Simulation summary

## Ag2PdO2 (Immm, #71)
DFT-r2SCAN results
crystal density: 8.61 g cm⁻³
E_compound − E_competing phases: 36 meV per atom

## TiTa2C2 (C2/c, #15)
r²SCAN+DMFT at 600 K with a fixed double counting results
spectral weight on magnetic ions normalised to the total at the poorer edge of the DMFT energy gap, assigned 0 if there is no gap or a broad band sets it: 0.00 %

## Cs2SiF6 (Fm-3m, #225)
DFT-r2SCAN results
average volume per atom: 19.5 A^3/atom
expt.: volume 19.52 Å³/atom (diffraction)

## Ca2PbSiN4 (I-42m, #121)
DFT-r2SCAN results
average volume per atom: 15.1 A^3/atom